Ruddlesden-Popper Ba₂ZrO₄ was studied in r2SCAN, where its bulk modulus equals 117 GPa.

Within r2SCAN, cubic KFeO₃ (Pm3̄m, cubic) is found to have an E_form of -1.3 eV per atom.

tetragonal LaOSe (I4₁/acd, tetragonal) was studied in r2SCAN+rVV10, where its magnetization M equals 0.0 μ_B/atom.

SrThN4 (C2/m) was studied in r2SCAN, where its average volume per atom equals 14 Å³/atom.

orthorhombic LiMgVO₄ (Cmcm, orthorhombic) was studied in r2SCAN+rVV10, where its average volume per atom equals 11 Å³/atom. Measurements on it find a volume of 10.80 Å³/atom (293 K, diffraction).

Within r2SCAN+U fit to orders, tetragonal Sr₂NiO₂Cl₂ (I4/mmm, tetragonal) (transition: Néel) is found to have a Weiss constant from a fit to ordered spin states of -436 K, a spin-wave bandwidth (total-energy mapping method) of 88 meV and a magnon velocity v_m by energy-mapping analysis of 37.7 km/s.

Within r2SCAN+rVV10, monoclinic SiCCl₃F₃ (C2/m, monoclinic) is found to have an E_form of -1.6 eV per atom.

cubic Ti₂ReRu₃Ge₂ (Pn3̄m, cubic) was studied in r2SCAN, where its magnetization M equals 0.0 μ_B/atom.

tetragonal ZnCoSnSe₄ (I4̄2m, tetragonal) was studied in r2SCAN, where its calculated E_g (direct) equals 0.76 eV.

Rb2NiP2 (Cmcm) was studied in HSE06, where its calculated E_gap equals 1.9 eV.

orthorhombic BaCuScTe₃ (Cmcm, orthorhombic) was studied in HSE06, where its calculated E_g (direct) equals 1.25 eV.

rhombohedral TlMnScSe₃ (R3m, rhombohedral) was studied in r2SCAN, where its max. atomic moment equals 4.22 Bohr magnetons, its net magnetization equals 0.00 T and its energy by which FM order is favored over the best competing order equals -101 meV per magnetic atom.

TlInCl2 (Pnma) (gap: HSE06, wavelength: 450, thickness: 500) was studied in r2SCAN+rVV10, where its calculated Kane energy parameter of the lowest vertical band-to-band transition equals 0.08 eV.

Within r2SCAN, orthorhombic LiCoSCl (I2₁2₁2₁, orthorhombic) is found to have an average volume per atom of 20 Å³/atom.

Within r2SCAN+rVV10, orthorhombic NiThTe (Pnma, orthorhombic) is found to have an average volume per atom of 23 Å³/atom.

monoclinic Cu(NO₃)₂ (C2/c, monoclinic) was studied in r2SCAN+rVV10, where its E_form equals -0.4 eV per atom. Experimentally, Cu(NO3)2 (phase not stated) has a formation enthalpy of -73.4 kcal/mol (298 K).

Within r2SCAN+rVV10, RbScTiO4 (P21/m) is found to have an average volume per atom of 14 Å³/atom.

trigonal BeTiN₂ (P3̄m1, trigonal) was studied in r2SCAN, where its average volume per atom equals 9 Å³/atom.

Within PBE0, rhombohedral BeAl₂O₄ (R3m, rhombohedral) is found to have a magnetization M of 0.0 μ_B/atom.

CsCl-type TlI (Pm3̄m, cubic) was studied in PBE, where its average volume per atom equals 39 Å³/atom. As measured, TlI (Pm-3m) has a volume of 36.99 Å³/atom (diffraction).

Within PBE, Mg2MnN3 (Cmc21) is found to have a magnetization M of 0.0 μ_B/atom.

Within PBE, HfTaMo4 (F-43m) is found to have a calculated E_gap of 0.0 eV.

Within PBE, IrAsSe (P213) is found to have an average volume per atom of 18 Å³/atom.

Within r2SCAN, tetragonal SrCo₂As₂ (I4/mmm, tetragonal) is found to have a volumetric mass density of 6.47 g cm⁻³, a cohesive energy of 4.01 eV per atom and a DOS at the Fermi level of 0.55 per eV per atom.

Within r2SCAN, MoFe3B2 (Fmm2) is found to have an average volume per atom of 10 Å³/atom.

Within r2SCAN+rVV10, triclinic KSi₃AsS₅ (P1, triclinic) is found to have a calculated E_g (direct) of 2.00 eV.

orthorhombic HfNBr (Pmmn, orthorhombic) was studied in vdW-DF3-opt2, where its E_form equals -1.8 eV per atom.

Within r2SCAN, orthorhombic MnPtO₄ (Fdd2, orthorhombic) is found to have a max. atomic moment of 2.43 Bohr magnetons, a net magnetization of 0.00 T and an energy by which FM order is favored over the best competing order of -19 meV per magnetic atom.

Within r2SCAN, LiAl2NbO6 (R3) is found to have an average volume per atom of 9 Å³/atom.

ThP2 (I4mm) was studied in r2SCAN, where its volumetric mass density equals 7.23 g cm⁻³, its decomposition energy (negative if stable) equals 13 meV per atom, its cohesive energy equals 5.49 eV per atom and its DOS at the Fermi level equals 0.36 per eV per atom.

Within HSEsol, tetragonal NaBiTe₂ (I4/mcm, tetragonal) is found to have a calculated E_gap of 0.2 eV.

cubic K₃TlBr₄ (Pm3̄m, cubic) was studied in r2SCAN+rVV10, where its average volume per atom equals 35 Å³/atom.